Simulation summary

Hg₃SeTe₂ [I4̄m2], uniaxial strain ∥ [100]: -0.75%
functional: Stillinger-Weber (force field)
remark: without LO-TO splitting
highest phonon wavenumber at q = 0 (without LO–TO splitting): 203 cm^-1

Pt₂Ta₅Ti [P4̄m2]
functional: EAM (force field)
elastic stiffness c44: 28.13 GPa
Poisson's ratio (Voigt–Reuss–Hill average): 0.374
polycrystalline longitudinal sound velocity: 3.836 km/s
v_t (polycrystal): 1.722 km/s
Debye temperature (elastic): 220.7 K

C₂CuNa [P4/mmm]
functional: SG4
remark: without LO-TO splitting
highest phonon wavenumber at q = 0 (without LO–TO splitting): 1973 cm^-1

Mg₃Mo₂Rh₆W [Cmmm]
functional: SOGGA
ΔH_f: -0.29 eV/atom

Ca₂CdTe₄Zn [I4̄]
functional: r2SCAN+D4
V/N: 37.0 Å^3/atom

Al₅As₂InP₄ [P3m1], at the lattice parameters of InAl₅P₄Sb₂
functional: SCAN
calculated lowest direct band-gap energy E_dir: 1.255 eV

B1 BrNa, uniaxial strain ∥ [110]: +2%
functional: DFT-LDA
hole conductivity effective mass (directional harmonic mean): 0.939 m_e
energy difference ΔE with respect to the unstrained lattice: 1.005 meV atom⁻¹
tension-positive uniaxial stress: 0.638 GPa

CaIn₂Ni [Cmcm]
functional: PBEsol+DMFT
largest long-lived d-shell local moment in the paramagnetic state: 0.040 μB
largest unscreened (instantaneous) d-shell local moment: 0.930 μB
m*/m_band: 1.105

Ag₄NiRh [I422]
functional: r²SCAN
(ρλ)_avg over directions: 12.05 10⁻¹⁶ Ω m²
basal-plane ρλ: 15.11 10⁻¹⁶ Ω m²
ρλ product along [001]: 8.579 10⁻¹⁶ Ω m²

AlMg₂NaS₄ [I4̄2m], under biaxial strain of +2.4% in the (100) plane
functional: r²SCAN
remark: without LO-TO splitting
highest phonon wavenumber at q = 0 (without LO–TO splitting): 431 cm^-1

Hf₂La₂O₅Se₂ [I4/mmm]
functional: MACE-MPA-0 (machine-learned potential)
remark: without LO-TO splitting
highest phonon wavenumber at q = 0 (without LO–TO splitting): 831 cm^-1

Al₂BaMg₆ [P4/mmm]
functional: GGA-PBEsol
room-temperature resistivity: 13.9 μΩ·cm

chalcopyrite BCuSe₂, uniaxial strain ∥ [001]: -4.5%
functional: GGA-PBEsol
wavenumber of the lowest-lying optical phonon at the Brillouin zone centre (negative if imaginary): 65.77 cm^-1
average κ_L at 300 K: 5.889 W m-1 K-1
κ_ph(300 K) perpendicular to the c axis: 5.809 W m-1 K-1
c-axis component of the lattice thermal conductivity tensor at 300 K: 6.052 W m-1 K-1
orientation-averaged phonon thermal conductivity at 300 K for isotopically pure material: 6.184 W m-1 K-1

NiPtRu₂ [P4/mmm]
functional: r²SCAN
density of states within about 0.4 eV of the Fermi energy: 1.471 states/eV per atom
maximum zone-centre vibrational frequency of the computational cell: 246.7 cm^-1

CsI₆InSr [P312]
functional: r2SCAN+D3(BJ)
average high-frequency dielectric constant: 3.269
static refractive index n(0) averaged over directions: 1.808

AsPZn [I2₁2₁2₁]
functional: GGA-PBEsol
remark: without LO-TO splitting
highest phonon wavenumber at q = 0 (without LO–TO splitting): 379 cm^-1

In₂Mg₂Sr [I4/mmm]
functional: HSE
calculated E_gap: 0.00 eV

Hf₂N [Pnnm]
functional: rev-vdW-DF2
wavenumber of the lowest-lying optical phonon at the Brillouin zone centre (negative if imaginary): 63.87 cm^-1

O₂Se [Aea2]
functional: rVV10
ΔH_f: -0.67 eV/atom
experiment: O2Se (tetragonal, P42/mbc): formation enthalpy = -0.7787 eV/atom (298.15 K)

Hf₂LaNi [P4/mmm]
functional: r²SCAN
ΔH_f: 0.00 eV/atom

AsNi₅Zr [P4/mmm]
functional: PET-OMat-S (machine-learned potential)
wavenumber of the lowest-lying optical phonon at the Brillouin zone centre (negative if imaginary): 126.8 cm^-1

L12 GeMn₃
functional: r²SCAN
wavenumber of the lowest-lying optical phonon at the Brillouin zone centre (negative if imaginary): 182.2 cm^-1

HfSc3In4 [I4/mmm]
functional: HSE
wavenumber of the lowest-lying optical phonon at the Brillouin zone centre (negative if imaginary): 64.14 cm^-1

AlMgPt₂Sr [I4̄m2]
functional: GGA-PBEsol
density of states within about 0.2 eV of the Fermi energy: 0.414 states/eV per atom
Voigt–Reuss–Hill shear modulus: 29.98 GPa
Young's modulus (Voigt–Reuss–Hill average): 81.09 GPa
elastic stiffness c11: 120.5 GPa
elastic stiffness c12: 63.71 GPa
elastic stiffness c13: 80.42 GPa

Ge₃Hg₄SiTe₄ [P3m1], under biaxial strain of -1.5% in the (0001) plane
functional: r²SCAN
density of states within about 0.4 eV of the Fermi energy: 0.200 states/eV per atom
mean in-plane stress (negative in compression): -0.433 GPa

Cd₅Hg₂S₆Se [Imm2], under uniaxial strain of +2% in the [100] direction, other dimensions fixed
functional: r²SCAN
calculated lowest direct band-gap energy E_dir: 0.675 eV

Bi₃F₄O₄Sb [Cm]
functional: rVV10
remark: without LO-TO splitting
highest phonon wavenumber at q = 0 (without LO–TO splitting): 556 cm^-1

AgAu₂Zn [P4/mmm], at p = 3 GPa
functional: HISS
density of states within about 0.2 eV of the Fermi energy: 0.229 states/eV per atom
average v_F: 12.61 10⁵ m/s

Bi₅Ga₄In₂P [P3m1]
functional: SevenNet-l3i5+D3(BJ) (machine-learned potential)
wavenumber of the lowest-lying optical phonon at the Brillouin zone centre (negative if imaginary): 15.34 cm^-1

2H beta-GaSe, +2% (101̄0) biaxial strain, out-of-plane dimension fixed
functional: HSE06+D3
calculated lowest direct band-gap energy E_dir: 1.845 eV
experiment: unstrained GaSe (P63/mmc): smallest direct gap = 1.97 eV (powder, diffuse reflectance)

BiSbSc₂ [P6₃/mmc], under biaxial strain of +1% in the (0001) plane
functional: SevenNet-l3i5 (machine-learned potential)
wavenumber of the lowest-lying optical phonon at the Brillouin zone centre (negative if imaginary): 47.21 cm^-1

AlInN₆Sc₄ [Amm2]
functional: GGA-PBEsol
wavenumber of the lowest-lying optical phonon at the Brillouin zone centre (negative if imaginary): -85.92 cm^-1